Calculated properties

When BiMg2O6Y in R3 is calculated with HSE06+BSE, the lowest direct exciton binding energy is 1.000 eV, the photon energy of the first optically allowed exciton resonance is 3.062 eV and the 589 nm refractive index with excitonic contributions included is 2.143. When wolframite-type MoNiO4 in P2/c (P = 20 GPa) is calculated with HSE06+BSE, the lowest direct exciton binding energy is 1.117 eV. When FrK2NbO4 in I-42m (+3% shear strain between [110] and [001]) is calculated with HSE06+BSE, the lowest direct exciton binding energy is 0.819 eV, the photon energy of the first optically allowed exciton resonance is 4.254 eV and the 589 nm refractive index with excitonic contributions included is 1.794. We ran HSE06+BSE on AuCa2IO2 in R-3m ((10-10) plane strained biaxially by +0.75%) and found that its lowest direct exciton binding energy is 0.745 eV, its reflectance (589 nm) is 16.84 % and its n at 589 nm is 2.392. When La2O6PbSr in R-3 is calculated with HSE06+BSE (remark: doubtful), the lowest direct exciton binding energy is 1.006 eV, the photon energy of the first optically allowed exciton resonance is 3.908 eV and the 589 nm refractive index with excitonic contributions included is 2.095. When C4H6 in C2/m (-0.75% biaxial strain in the (001) plane) is calculated with HSE06+BSE, the lowest direct exciton binding energy is 2.178 eV, the photon energy of the first optically allowed exciton resonance is 4.310 eV and the 589 nm refractive index with excitonic contributions included is 1.749. When CdNaPS4 in I-4 is calculated with G0W0+BSE, the lowest direct exciton binding energy is 1.219 eV, the photon energy of the first optically allowed exciton resonance is 4.451 eV and the 589 nm refractive index with excitonic contributions included is 2.107. When BaMnO8S2 in R-3 is calculated with HSE06+BSE, the lowest direct exciton binding energy is 1.394 eV and the 589 nm refractive index with excitonic contributions included is 1.662. We ran HSE06+BSE on Br3H in P2_1/m and found that its lowest direct exciton binding energy is 1.193 eV and its photon energy of the first optically allowed exciton resonance is 0.861 eV. When Kr in Fm-3m is calculated with HSE06+BSE, the lowest direct exciton binding energy is 2.060 eV, the photon energy of the first optically allowed exciton resonance is 6.584 eV and the 589 nm refractive index with excitonic contributions included is 1.471. Experiment gives Kr (fcc, Fm-3m) an exciton binding energy of 1.53 eV (Wannier series Rydberg, fitted for n >= 2). Experiment gives Kr (solid, Fm-3m) a refractive index of 1.367 (at 589 nm, 67 K). We ran HSE06+BSE on C6H8In2O4 in P-1 and found that its lowest direct exciton binding energy is 1.110 eV, its photon energy of the first optically allowed exciton resonance is 3.442 eV and its 589 nm refractive index with excitonic contributions included is 2.073. When AsO6SbSr in P312 is calculated with HSE06+BSE, the lowest direct exciton binding energy is 0.767 eV, the photon energy of the first optically allowed exciton resonance is 4.455 eV, the reflectance (589 nm) is 10.31 % and the n at 589 nm is 1.946. We ran HSE06+BSE on Si2H4O2SSe in Pc and found that its lowest direct exciton binding energy is 1.516 eV, its photon energy of the first optically allowed exciton resonance is 3.653 eV and its 589 nm refractive index with excitonic contributions included is 2.139. We ran HSE06+BSE on CH3SiNO in Pnma (-2% biaxial strain in the (001) plane) and found that its lowest direct exciton binding energy is 2.880 eV, its photon energy of the first optically allowed exciton resonance is 6.144 eV and its 589 nm refractive index with excitonic contributions included is 1.686. When O2S in P2_1 is calculated with G0W0+BSE, the lowest direct exciton binding energy is 3.280 eV, the photon energy of the first optically allowed exciton resonance is 3.964 eV and the 589 nm refractive index with excitonic contributions included is 1.567. In experiments on O2S (Aea2), the refractive index is 1.48 (film, at 670 nm, 85 K, two-angle laser interferometry). When O3Se in Cmcm (P = 2 GPa) is calculated with HSE06+BSE, the lowest direct exciton binding energy is 2.449 eV and the photon energy of the first optically allowed exciton resonance is 2.612 eV. When Ba3In2O6 in I4/mmm ((001) plane strained biaxially by -2.4%) is calculated with HSE06+BSE, the lowest direct exciton binding energy is 0.494 eV and the photon energy of the first optically allowed exciton resonance is 2.519 eV. When Al3O14SbSi2Sr3 in P321 ((0001) biaxial strain, ε∥ = +1.5%, ε⊥ = 0) is calculated with HSE06+BSE, the lowest direct exciton binding energy is 1.064 eV, the photon energy of the first optically allowed exciton resonance is 4.809 eV and the 589 nm refractive index with excitonic contributions included is 1.788. We ran G0W0+BSE on RbNCO in R3m (on the lattice of KNCO) and found that its lowest direct exciton binding energy is 2.295 eV, its photon energy of the first optically allowed exciton resonance is 5.786 eV and its 589 nm refractive index with excitonic contributions included is 1.500. When CsNa2O4V in I-42m is calculated with HSE06+BSE, the lowest direct exciton binding energy is 2.498 eV, the photon energy of the first optically allowed exciton resonance is 3.356 eV and the 589 nm refractive index with excitonic contributions included is 1.798. We ran HSE06+BSE on CaMgO2 in Pmmn and found that its lowest direct exciton binding energy is 0.677 eV and its 589 nm refractive index with excitonic contributions included is 1.913. We ran G0W0+BSE on As2F2O6Zr in P-3m1 (uniaxially strained by -1.2% along [0001]) and found that its lowest direct exciton binding energy is 1.308 eV, its photon energy of the first optically allowed exciton resonance is 6.551 eV and its 589 nm refractive index with excitonic contributions included is 1.703. When C4H5N3O5 in P-1 (P = 3 GPa) is calculated with HSE06+BSE, the lowest direct exciton binding energy is 2.420 eV and the photon energy of the first optically allowed exciton resonance is 2.584 eV. We ran HSE06+BSE on GeO3Ti in P4mm and found that its lowest direct exciton binding energy is 0.557 eV and its 589 nm refractive index with excitonic contributions included is 2.498. We ran HSE06+BSE on Cl4Si in I-43m (P = 1.5 GPa) and found that its lowest direct exciton binding energy is 2.352 eV, its photon energy of the first optically allowed exciton resonance is 5.987 eV, its strong-absorption edge at α = 10 × 10⁴ cm⁻¹ is 5.815 eV, its reflectance (589 nm) is 7.400 % and its n at 589 nm is 1.747. When Cs2F6RbSb in Fm-3m is calculated with HSE06+BSE, the lowest direct exciton binding energy is 1.587 eV, the photon energy of the first optically allowed exciton resonance is 3.715 eV, the strong-absorption edge at α = 10 × 10⁴ cm⁻¹ is 3.533 eV, the reflectance (589 nm) is 6.181 % and the n at 589 nm is 1.662. When Br2Ca2FH in P-4m2 is calculated with HSE06+BSE, the lowest direct exciton binding energy is 0.820 eV, the photon energy of the first optically allowed exciton resonance is 4.783 eV and the 589 nm refractive index with excitonic contributions included is 1.922. We ran G0W0+BSE on hcp Ar in P63/mmc and found that its lowest direct exciton binding energy is 2.471 eV, its photon energy of the first optically allowed exciton resonance is 11.13 eV and its 589 nm refractive index with excitonic contributions included is 1.316. In the lab, Ar (Fm-3m) shows an exciton binding of 2.06 eV (by optical transmission). In the lab, Ar (solid, Fm-3m) shows a refractive index of 1.29 (at 488 nm, 60 K). We ran HSE06+BSE on AgCl2F4FrSn in C2 and found that its lowest direct exciton binding energy is 2.036 eV. When F2HfO6P2 in P-3m1 is calculated with HSE06+BSE, the lowest direct exciton binding energy is 1.301 eV and the 589 nm refractive index with excitonic contributions included is 1.709. When CH8N4O4Te in P-1 is calculated with HSE06+BSE, the lowest direct exciton binding energy is 2.026 eV and the photon energy of the first optically allowed exciton resonance is 3.374 eV. When O9Si4Sn in C2 is calculated with G0W0+BSE, the lowest direct exciton binding energy is 0.762 eV, the photon energy of the first optically allowed exciton resonance is 4.744 eV and the 589 nm refractive index with excitonic contributions included is 1.893.